Computed values

We ran HSEsol on a 2D sheet of InI (indium(I) iodide) (+1.6% biaxial strain in its plane) and found that its ionisation energy is 5.23 eV. When B2 NbRu is calculated with SevenNet-0 (machine-learned potential), the volume is 16.2 Å³ per atom. Experimentally, NbRu (Pm-3m) has a volume of 16.14 Å³/atom (diffraction). When Ca₂TiSnO₆ in P4/mmm is calculated with LAK, the hole conductivity effective mass (directional harmonic mean) is 1.162 mₑ. When SnGeSi2O8 in P1 is calculated with GLLB-SC, the average electron effective mass is 0.82 mₑ. We ran r2SCAN+rVV10 on YSc₂In₂N₅ in Cm and found that its theoretical direct band gap is 1.772 eV. When Ag₃FBr₂ in P3̄m1 is calculated with RPBE, the hole conductivity effective mass (directional harmonic mean) is 0.862 mₑ, the G_VRH is 5.55 GPa, the Hill-averaged Young's modulus is 15.75 GPa, the C11 is 44.46 GPa and the C12 is 32.93 GPa. We ran PBEsol on NiCu₃ in Cmmm (+2.4% biaxial strain in the (100) plane) and found that its volume is 11.4 Å³ per atom. We ran LDA on WCrB₈ in C2/m (-4.5% biaxial strain in the (100) plane, other dimensions held) and found that its density of states within about 0.2 eV of the Fermi energy is 0.095 states/eV per atom. When Cr2ZrTiN4 in Pmm2 is calculated with LDA, the net magnetization is 0.52 μ_B/atom. When a sheet of ZrTe5 (+0.8% biaxial strain in its plane) is calculated with WC, the electron work function is 4.46 eV. We ran PBE on CaAl2Si2-type BaCd₂As₂ in P3̄m1 and found that its G_VRH is 25.99 GPa, its Hill-averaged Young's modulus is 65.30 GPa, its C11 is 85.43 GPa, its C12 is 25.74 GPa, its C13 is 25.62 GPa and its C33 is 77.20 GPa. We ran EAM (force field) on Fe5Co4Ni in Cmmm (+1.6% biaxial strain in the (001) plane) and found that its volume is 11.5 Å³ per atom. When V₂SnSiO₈ in Imm2 (on the lattice of SnSiGe2O8) is calculated with PBEsol (remark: doubtful), the density of states within about 0.4 eV of the Fermi energy is 0.323 states/eV per atom and the DOS spin polarization near EF is 96.21 %. When Mo₂CuCo in P3m1 is calculated with MACE-MPA-0 (machine-learned potential), the C11 is 18.10 GPa, the C12 is 379.1 GPa, the C13 is 113.0 GPa, the C33 is 273.2 GPa and the C44 is -683.8 GPa. We ran PBE on BaSrZr₂O₆ in P4/mmm (-1.6% biaxial strain in the (110) plane) and found that its hole conductivity effective mass (directional harmonic mean) is 1.259 mₑ and its mean in-plane stress (negative in compression) is -5.096 GPa. When AlBN₂ in P3m1 (-1.5% biaxial strain in the (0001) plane) is calculated with PBE, the volume is 8.1 Å³ per atom. When MoCrO₄ in Cmm2 (+1% uniaxial strain along [100]) is calculated with MACE-MPA-0 (machine-learned potential) (remark: doubtful: it relaxed to a cell whose proportions differ from the given one's by over 8%), the strain energy is 1.383 meV per atom and the uniaxial stress (tension positive) is 3.972 GPa. We ran PW91 on MnNi₃ in P4/mmm and found that its net magnetization is 0.77 μ_B/atom. Experimentally, MnNi3 (Cu3Au type, Pm-3m) has a saturation moment per atom of 1.1 μB (0 K, ordered state). When Sc₃GaSi in Pm3̄m is calculated with PBE+rVV10L, the G_VRH is 40.16 GPa, the Hill-averaged Young's modulus is 98.68 GPa, the C11 is 173.8 GPa, the C12 is 3.99 GPa, the C44 is 23.05 GPa and the isotropic Poisson ratio (VRH) is 0.229. When Ag₂ZnTiO₄ in P3̄m1 is calculated with PBEsol, the formation energy from the elements is -1.37 eV per atom. When W₂GeSiO₈ in C2/m is calculated with LDA, the density of states within about 0.4 eV of the Fermi energy is 0.306 states/eV per atom. We ran MACE-MPA-0 (machine-learned potential) on TiHf₂NbO₈ in Cmmm (remark: without LO-TO splitting) and found that its highest-frequency Γ mode without LO–TO splitting is 683 cm^-1. When Sn₂WReS₈ in Pmm2 is calculated with PET-OMat-S (machine-learned potential) (remark: without LO-TO splitting), the highest-frequency Γ mode without LO–TO splitting is 449 cm^-1. When B11 TiCu (at 6 GPa) is calculated with PBE, the density of states within about 0.2 eV of the Fermi energy is 0.573 states/eV per atom and the average band velocity magnitude at EF is 3.915 10⁵ m/s.